First-principles data

HSE06@PBE predicts that SnWO₅ (space group #6) ((001) plane strained biaxially by +1.5%, remaining dimensions unchanged) has a calculated min. direct gap of 2.720 eV.

GGA-PBEsol predicts that Co₃Sn₃Si (space group #8) (ε_biax = -1% in the (001) plane) has an atomic volume of 16.1 A^3/atom.

GGA-PBEsol predicts that CuLaO₂ (space group #166) has a frequency of the lowest Γ-point optical mode (negative values denote imaginary frequencies) of -116.8 1/cm.

PET-MAD-S 1.6 (machine-learned potential) predicts that ordered Ta₀.₅Nb₀.₅C (space group #12) (ordered variant in R3̄m) has a ΔE vs. Cm order of 0.530 meV atom⁻¹.

r²SCAN gives AlB2-type yttrium diboride (ε_biax = +1% in the (0001) plane) a DOS near EF (about ±0.2 eV) of 0.280 states/eV per atom, a Fermi velocity averaged over the Fermi surface of 6.509 10⁵ m/s, a strain energy of 2.840 meV atom⁻¹ and a half-trace of the in-plane stress tensor (compression negative) of 3.842 GPa.

PBE0 gives InGa₂As₃ (space group #156) ((101̄0) plane strained biaxially by +1.6%, remaining dimensions unchanged) (remark: doubtful: the step to a band edge, which was taken from another method's bands, may not hold here) a calculated band gap Eg of 0.94 eV.

As measured, unstrained GaN (P63mc) has a volume of 11.52 Å³/atom (diffraction). GGA-PBE gives B1 gallium(III) nitride (+1.6% uniaxial strain parallel to [111]) an atomic volume of 9.8 A^3/atom.

GGA-PBEsol gives AlCu (space group #166) a frequency of the lowest Γ-point optical mode (negative values denote imaginary frequencies) of 172.1 1/cm.

Experiment gives YTaO4 (phase not stated) an optical gap of 5.2 eV (luminescence excitation spectrum). GGA-PBEsol gives YTaO₄ (yttrium tantalate) (space group #115) a calculated band gap Eg of 2.33 eV.

SevenNet-l3i5 (machine-learned potential) predicts that In5Sc3N8 (space group P222) has a Hill-averaged shear modulus GH of 43.79 GPa, an E_VRH of 117.8 GPa and a ΔE vs. Cmm2 order of -5.578 meV atom⁻¹.

PET-OMat-S (machine-learned potential) predicts that Au₅Sb (space group #155) (ε_biax = -0.8% in the (0001) plane) has an atomic volume of 19.1 A^3/atom.

GGA-PBEsol gives ScZnInO4 (space group R3m) a ΘD (elastic) of 449.5 K.

bond-order (force field) gives ordered CdSe₀.₅Te₀.₅ (space group #160) (ε_biax = -1.5% in the (0001) plane) a strain energy of 2.559 meV atom⁻¹ and a half-trace of the in-plane stress tensor (compression negative) of -1.028 GPa.

GFN1-xTB (tight binding) gives gamma-silicon nitride ((110) plane strained biaxially by +1.6%, remaining dimensions unchanged) a harmonic mean of the directional hole effective masses of 0.885 m₀, a strain energy of 8.597 meV atom⁻¹ and a half-trace of the in-plane stress tensor (compression negative) of 9.209 GPa.

rev-vdW-DF2 predicts that Hf₂S₂SeTe (space group #156) (ε_biax = +1.2% in the (0001) plane) has an atomic volume of 25.1 A^3/atom.

GGA-PBEsol predicts that Li₂CaGeO₄ (lithium calcium germanate) (space group #121) (ε_biax = -0.5% in the (001) plane) (remark: without LO-TO splitting) has a top zone-centre optical mode of 706 1/cm.